Calculated properties

brucite-type CdH2O2
functional: r2SCAN+rVV10
lattice constant a: 3.511 Å
c-axis lattice parameter: 4.551 Å
density ρ: 5.006 g/cc
average nearest-neighbor distance ⟨d_NN⟩: 1.238 Å
average interlayer spacing: 4.551 Å
measured: a = 3.499 Å (brucite type), density = 4790 kg/m³ (trigonal, 288 K)

SnBiSbTe4, neutral Te vacancy defect (Vac_Te) (next to 3 Sb and 3 Sn) in a sheet, supercell size: 28 atoms
functional: GGA-PBEsol
electron affinity χ: 4.2 eV

TaW3GeSi7 (space group Cm, no. 8), neutral W vacancy defect (Vac_W) (site 2 of 3), relative to the pure elements, supercell of 36 atoms
functional: GGA-PBE
E_f: 3.2 eV

ordered In0.875Ga0.125N (space group P3m1, no. 156), neutral In vacancy defect (Vac_In) (site 5 of 7), supercell size: 48 atoms
functional: GGA-PBEsol
mean radial shift ⟨Δr⟩ of the defect's first neighbours (negative if inward): 0.209 Å
maximum host-atom displacement: 0.271 Å

ordered Sn0.5Ge0.5Se2 (space group P2/m, no. 10), free-standing 2D crystal, N = 3 layers
functional: DFT-LDA
remark: doubtful
electronic DOS in a window of about ±0.2 eV centered on the Fermi energy: 0.136 states/eV per atom

Sr2HfZrS2O4 (space group I4/m, no. 87)
functional: GGA-PBE
conduction-band effective mass: 0.58 m_0

InGa3Al2As6 (space group P3m1, no. 156), neutral As vacancy defect (Vac_As) (site 4 of 6), relative to the pure elements, supercell of 36 atoms
functional: GGA-PBE
remark: doubtful
E_f: 3.0 eV

CsCaBrCl2 (space group P4/mmm, no. 123)
functional: HSE
calculated bandgap energy: 6.2 eV

Ga2Al2Se5S (space group Cm)
functional: PET-OMAD-S (machine-learned potential)
enthalpy of formation: -0.7 eV/atom

beta-trigermanium tetranitride (space group P63/m, no. 176)
functional: HSE06@PBE
calculated bandgap energy: 3.3 eV

MgZnIn4S8 (space group F-43m, no. 216)
functional: SevenNet-0 (machine-learned potential)
enthalpy of formation: -0.7 eV/atom

Ge5SiP6 (space group Cm, no. 8), free-standing 2D crystal, 1 monolayer
functional: PBE+D3(BJ)
enthalpy of formation: 0.1 eV/atom

V2MnFe (space group P4/mmm)
functional: MACE-MPA-0 (machine-learned potential)
elastic stiffness constant C44: 91.49 GPa
Poisson's ratio from the Hill-averaged bulk and shear moduli: 0.304
v_L (polycrystal): 6.713 km/s
transverse sound velocity v_t of the polycrystalline aggregate: 3.565 km/s
Debye temperature from elastic constants: 521.2 K

rock-salt barium monosulfide (space group Fm-3m, no. 225)
functional: GGA-PBE
average volume per atom: 34 Å³ per atom
measured: volume = 32.58 Å³/atom (diffraction)

Mg2Sn2As3 (space group R3m), (11-20) surface, 6.1 Å film
functional: PET-OMAD-S (machine-learned potential)
surface energy: 0.6 J/m²

(111) L12 Ni3Fe surface, 4.0 Å thick film
functional: GGA-PBEsol
remark: doubtful
electronic DOS in a window of about ±0.2 eV centered on the Fermi energy: 1.156 states/eV per atom
spin polarization near E_F: -75.22 %

(10-10) CoCuSn2 surface (space group P-3m1, no. 164), 6.9 Å thick film
functional: GGA-PBEsol
work function Φ: 4.3 eV

YAP (yttrium monoaluminate), (100)-oriented surface, 10.7 Å thick film
functional: HSE06@PBE
calculated bandgap energy: 5.2 eV

(010) ordered Sn0.5Ge0.5S surface (space group Cm, no. 8), 7.7 Å thick film
functional: WC
calculated bandgap energy: 0.8 eV

(010) BiSc2N3 surface (space group Immm, no. 71), 9.6 Å thick film
functional: GGA-PBE
ionisation energy: 3.6 eV

(11-20) ordered CaSe0.5Te0.5 surface (space group R-3m, no. 166), 6.5 Å thick film
functional: HSE
calculated bandgap energy: 1.8 eV

rock-salt sodium fluoride, K-for-Na substitution (K_Na), substitution level 1/16
functional: LAK
remark: doubtful: it includes the strain energy of another functional's geometry
ΔE_sub: 0.6 eV

ordered WS1.25Te0.75 (space group Cm, no. 8), Ta-for-W substitution (Ta_W) (next to 5 S and 1 Te), substitution level 1/8
functional: r2SCAN+D3(BJ)
ΔE_sub: -1.1 eV

ordered Al0.25In0.75P (space group P-43m, no. 215), neutral P-on-In antisite defect (P_In), supercell size: 32 atoms
functional: HSE
calculated widest band gap in the vicinity of the Fermi level: 0.820 eV
calculated energy gap between occupied and unoccupied states: 0.820 eV
measured: Al0.25In0.75P (alloy, P63mc): band gap = 2.05 eV (nanostructure, 300 K, cathodoluminescence)

Sb2S3 (antimony(III) sulfide) (space group R-3m, no. 166), free-standing 2D crystal, 1 monolayer
functional: PBE+D3
cleavage energy E_cl: 0.3 J/m²

WMoO6 (space group Pm), Ta substituting for W, 1 in 4
functional: optB88-vdW
net μ_spin per cell: 1 Bohr magnetons
largest single-site spin moment (m_max): 0.585 Bohr magnetons

(100) NiSn surface (space group Pnma, no. 62), 8.8 Å thick film
functional: GGA-PBEsol
remark: doubtful
electronic DOS in a window of about ±0.2 eV centered on the Fermi energy: 0.652 states/eV per atom

In2O2ClBr (space group Pmm2), sheet, 1 layer
functional: PBE+D3(BJ)
cleavage energy E_cl: 0.2 J/m²

Mg3Sb2P4 (space group P-43m, no. 215), neutral Mg vacancy defect (Vac_Mg), relative to the pure elements, supercell of 36 atoms
functional: GGA-PBEsol
E_f: 2.1 eV

Pt3PdSi2 (space group C222, no. 21), neutral Pt vacancy defect (Vac_Pt) (site 3 of 3), relative to the pure elements, supercell of 24 atoms
functional: DFT-LDA
remark: doubtful: it includes the strain energy of another functional's geometry
E_f: 2.3 eV

Au3AgIn (space group P3m1, no. 156), Sn-for-In substitution (Sn_In), substitution level 1/6
functional: GGA-PBE
electronic DOS in a window of about ±0.4 eV centered on the Fermi energy: 0.337 states/eV per atom

(11-20) Al4P2AsSb surface (space group R3m, no. 160), 10.0 Å thick film
functional: GGA-PBEsol
surface energy: 0.7 J/m²